First-principles data

According to HSE06 hybrid DFT, rhombohedral TaHfCN (space group R3m) has a volume of 11.4 A^3/atom.

According to DFT (PBEsol), hexagonal Ti2AgPdGa2 (space group P-6m2) (pressurized to 12 GPa) has a volume of 14.3 A^3/atom.

When ZnTe (F-43m) at ambient pressure is measured, the volume is 28.22 Å³/atom (diffraction). According to DFT (PBEsol), ZnTe (pressurized to 4 GPa) has a volume of 26.1 A^3/atom.

At the r2SCAN meta-GGA level, Ni7PdSi4 (space group I-42m) shows a volume of 12.6 A^3/atom.

According to r2SCAN+D3(BJ)-ATM, monoclinic Rb2H2Te (space group C2/c) has a volume of 30.4 A^3/atom.

According to r2SCAN+D3(BJ), rhombohedral Pt3Te4Se2 (space group R3) has a volume of 23.4 A^3/atom.

According to PET-OMat-S (machine-learned potential), Zr3W2 (space group I4/mmm) has a volume of 19.8 A^3/atom.

According to r2SCAN meta-GGA, orthorhombic W2Nb (space group Cmcm) (+1.2% biaxial strain parallel to (100)) has a volume of 16.8 A^3/atom.

In the lab, unstrained MgB2 (P6/mmm) shows a volume of 9.68 Å³/atom (diffraction). At the DFT-LDA level, AlB2-type MgB2 (space group P6/mmm) (+3% uniaxial strain along [11-20]) shows a volume of 9.4 A^3/atom.

At the MACE-MPA-0+D3(BJ) (machine-learned potential) level, In2Si4O11 (space group P-1) shows a volume of 14.9 A^3/atom.

Experimentally, AgNCO (R-3) at ambient pressure has a volume of 16.27 Å³/atom (diffraction). At the PBE0 level, trigonal silver fulminate (AgNCO) (space group R-3) (pressurized to 4 GPa) shows a volume of 15.2 A^3/atom.

At the MS1 level, tetragonal Sn3Si7 (space group I-4m2) (-1.5% biaxial strain parallel to (001)) shows a volume of 23.5 A^3/atom.

Measurements on ZrSi (Cmcm) find a volume of 17.49 Å³/atom (diffraction). According to WC, ZrSi (space group Pm-3m) has a volume of 17.8 A^3/atom.

According to r2SCAN meta-GGA, monoclinic Cs2KAu3Br6 (space group C2/m) has a volume of 52.4 A^3/atom.

At the SOGGA level, tetragonal Ti3In (space group I4/mmm) shows a volume of 17.3 A^3/atom.

At the MACE-MPA-0 (machine-learned potential) level, tetragonal NiAuSn4 (space group P4/mmm) shows a volume of 23.7 A^3/atom.